Computed values

Q: What does PBEsol+D3 give for c-BN (remark: without LO-TO splitting)?
A: The highest Γ-point phonon frequency is 1087 cm⁻¹.
Measurements on it find a highest zone-centre phonon of 1056 cm⁻¹ (zinc blende (cubic), Raman scattering).